compound; symmetry; system; lab value; functional; remark; result
orthorhombic Au4CuGa; Cmmm, orthorhombic; (010)-oriented surface, 10.9 Å thick; -; HISS+SOC; doubtful: it includes the strain energy of another functional's geometry; surface energy 1.0 J/m²
monoclinic Ti5Ge; C2/m, monoclinic; Sc_Ti defect (site 1 of 3), sublattice concentration 1/30; -; r2SCAN meta-GGA; -; substitution energy 0.2 eV
orthorhombic MgY3Pd2CuAl2; Amm2, orthorhombic; (010)-oriented surface, 12.3 Å thick; -; HSE06 hybrid DFT; -; density of states within about 0.2 eV of the Fermi level 0.498 states/eV per atom
tetragonal V3Cr5; P4/mmm, tetragonal; (110)-oriented surface, 8.1 Å thick; -; r2SCAN+rVV10; -; density of states within about 0.2 eV of the Fermi level 0.855 states/eV per atom
CaZrNi2Sb2; R3m; (11-20) surface, 4.3 Å film; -; DFT (PBEsol); -; surface energy 1.3 J/m²
Ba2ZnGa4Ge3; P-4m2; neutral Ga vacancy (site 2 of 3), 30-atom cell; -; r2SCAN meta-GGA; -; density of states within about 0.4 eV of the Fermi level 0.279 states/eV per atom
monoclinic MgTa3Fe8; Cm, monoclinic; neutral O_i defect, 36-site supercell; -; r2SCAN+rVV10; -; "density of states within about 0.4 eV of the Fermi level 0.650 states/eV per atom; spin polarisation near the Fermi level 6.09 %; net spin moment of the cell 45.98 μB; largest spin moment on one atom 2.532 μB"
SrCuZnGe2; -; (100) film, about 9 Å thick (on the ordered crystal's own axes), with Ag for the outermost Zn; -; DFT (PBEsol); -; density of states within about 0.2 eV of the Fermi level 0.561 states/eV per atom
monoclinic ordered RuSi0.5Ge0.5; P21, monoclinic; -; RuSi0.5Ge0.5 (alloy, P213): band gap = 0.2 eV (electrical transport); optB88-vdW; doubtful: the gap is so narrow that the bands may be crossed or inverted; calculated band gap 0.1 eV
CdZn2STe2; I-4m2; -; -; HISS; -; calculated smallest direct gap 2.081 eV
Nb5C2; C2/c; (110) surface, 10.0 Å film; -; vdW-DF-cx; doubtful: it includes the strain energy of another functional's geometry; surface energy 3.2 J/m²
ZrSSe; Pmn21; Te substituting for S (site 2 of 2), 12.5% Te; ZrSSe (P-3m1): band gap = 1.46 eV (single crystal, n-type, approximate); r2SCAN+D3(BJ); -; "calculated widest gap near the Fermi level 0.558 eV; calculated gap between filled and empty levels 0.558 eV"